First-principles data

[AK13] K4ZnSb2 (R-3m): mean high-frequency relative permittivity = 3.729, isotropically averaged refractive index n(λ → ∞) = 1.931
[r2SCAN meta-GGA] L21 TiNi2In: cell parameter a = 6.067 angstrom, mass density = 8.332 g/cm3, ⟨dNN⟩ = 2.627 angstrom; vs expt.: a = 6.098 Å (X-ray diffraction)
[r2SCAN meta-GGA] ZrTi2Pd3Zn6 (Imm2): cell volume per atom = 15 Å³ per atom
[r2SCAN meta-GGA] Zr3Nb2MoN6 (P3m1): calculated bandgap = 0.0 eV